We ran r2SCAN on ordered Ga1.5Al0.5NAs (R3m) (fixed Ga3AlN2P2 cell) and found that its lowest optical-branch frequency at the BZ center (negative for an imaginary mode) is 50.89 1/cm.

We ran rVV10 on B3P2N (Cmcm) and found that its polycrystalline shear modulus in the Voigt-Reuss-Hill approximation is 53.56 GPa, its E_VRH is 132.6 GPa, its Γ-point frequency of the computational cell's topmost phonon branch is 1180 1/cm and its Hill-averaged Poisson ratio is 0.237.

We ran HSE06 on ordered Sr2Si0.5Ge0.5O4 (F222) (remark: doubtful) and found that its hole eff. mass (directional harmonic avg.) is 2.326 m_0.

We ran PBEsol on ordered MgSn0.5Ge0.5O3 (R3) and found that its hole eff. mass (directional harmonic avg.) is 1.868 m_0, its polycrystalline shear modulus in the Voigt-Reuss-Hill approximation is 87.86 GPa, its E_VRH is 223.2 GPa, its Γ-point frequency of the computational cell's topmost phonon branch is 649.9 1/cm, its E_mix (ref. MgGeO3 and MgSnO3, both R-3) is 11.15 meV atom⁻¹ and its Hill-averaged Poisson ratio is 0.270.

We ran DD-r2SCANH on CaF2 (calcium difluoride) (Fm-3m) and found that its calculated smallest valence-to-conduction band gap at the same k-point is 13.03 eV. In experiments on it, the smallest direct gap is 11.7 eV (fluorite, single crystal, Γ15-Γ1 interband transition, above exciton peak, reflection spectra).

When Ti2Zn (P-62m) is calculated with HSE06 (remark: doubtful: it relaxed to a cell whose proportions differ from the given one's by over 8%), the bulk modulus B0 is 113 GPa.

We ran PBEsol on Hf3Rh6ZnGa2 (Immm) and found that its atomic volume is 15.0 Å^3/atom.

When the calcium lanthanum sulfide Ca2LaS3 (P-3m1) is calculated with r2SCAN, the density of states N(E) averaged over approximately EF ± 0.2 eV is 0.273 states/eV per atom.

We ran r2SCAN+rVV10 on Y2Co2In (Immm) (on the lattice of Y2Ir2In) and found that its total magnetic moment per atom is 0.43 Bohr magnetons per atom.

When ordered InGa0.5Al0.5O3 (P-6m2) (+0.8% isotropic strain within the (0001) plane) is calculated with PBEsol (remark: without LO-TO splitting), the maximum zone-center phonon frequency (no LO-TO splitting) is 722 1/cm.

When the sodium copper selenide NaCuSe (P6_3/mmc) is calculated with PET-OMat-S (machine-learned potential), the atomic volume is 20.5 Å^3/atom. In the lab, NaCuSe (P4/nmm) shows a volume of 19.11 Å³/atom (diffraction).

When the magnesium zinc silicide MgZnSi (F-43m) is calculated with PET-OMat-S (machine-learned potential), the atomic volume is 19.0 Å^3/atom.

When the Nb-Ru-Ir-Co compound NbRuIrCo (Pmmm) (at p = 6 GPa) is calculated with PET-OMat-S (machine-learned potential), the lowest optical-branch frequency at the BZ center (negative for an imaginary mode) is 141.1 1/cm.

When La3YS6 (P3m1) (-1.5% biaxial strain in the (11-20) plane) is calculated with r2SCAN, the low-frequency dielectric constant is 18.8.

We ran r2SCAN+rVV10 on Sb2S3 (antimony(III) sulfide) (R-3m) and found that its calculated smallest valence-to-conduction band gap at the same k-point is 0.640 eV. In the lab, Sb2S3 (Pnma) shows a smallest direct gap of 1.72 eV (single crystal, optical absorption).

When the potassium zinc aluminum sulfide KZn2AlS4 (I-42m) is calculated with PET-MAD-S 1.6+D3(BJ) (machine-learned potential), the stiffness matrix element C44 is 23.85 GPa, the Hill-averaged Poisson ratio is 0.358, the longitudinal sound speed in the polycrystalline material is 4.697 km/s, the polycrystalline transverse sound velocity is 2.208 km/s and the θD from the mean sound velocity is 265.6 K.